Computed values

We ran r2SCAN+U on BaLaMnF7 in P212121 and found that its energy of formation is -3.89 eV per atom.
When Fe7Si in Pm-3 is calculated with r²SCAN, the calculated band gap is 0.00 eV.
We ran r²SCAN on K2TaNb3O11 in P1 and found that its volume is 12.6 Å³ per atom.
We ran r2SCAN+DMFT at 600 K, paramagnetic on hexagonal yttrium manganite in No. 185 (double counting: following, kelvin: 600) and found that its paramagnet's gap by DMFT is 1.9 eV, its paramagnet's largest lasting local moment along one axis by DMFT is 3.87 μB and its largest instantaneous local moment along one axis by DMFT is 3.95 μB. When YMnO3 (hexagonal, P63cm) is measured, the optical gap is 1.28 eV (single crystal, 298 K, absorption edge).
We ran PBEsol on the chromium iron phosphide Cr2FeP3 in No. 62 (remark: the magnetic order is undecided) and found that its largest atomic moment is 0.29 μB, its magnetisation is 0.00 T, its size of the spin polarisation at Fermi level is 0.00 % and its lead of parallel spins over the best other order is -1 meV per magnetic atom.
When Zn2SeS in Pca21 (light: 405, lifetime: 1, gap: HSE06, bands: semilocal, shift: -0.2) is calculated with AMSET (on r2SCAN's bands) (remark: with an input set by hand), the mobility of electrons in the cell is 343.5 cm²/(V s) and the mobility of holes in the cell is 27.0 cm²/(V s).
We ran r²SCAN on NaC4O3N2H4Br in C2/c and found that its volume is 11.8 Å³ per atom. Measurements on it find a volume of 11.88 Å³/atom (298 K, diffraction).
When NaAlO2 in Pna21 is calculated with r²SCAN, the energy of formation is -2.81 eV per atom. Experiment gives it a formation enthalpy of -1137.3 kJ/mol, or -2.9468 eV/atom (298 K).
We ran r2SCAN+rVV10 on YBiCo2Se5 in Pm and found that its volume is 24.0 Å³ per atom.
We ran r²SCAN on Os2TaAl in Fm-3m and found that its bulk modulus is 291 GPa.
We ran r2SCAN+rVV10 on 1T-VSe2 in P-3m1 and found that its energy of formation is -0.85 eV per atom.
When MgNi4Al6SiO16 in No. 122 is calculated with r²SCAN, the calculated least direct gap is 2.83 eV.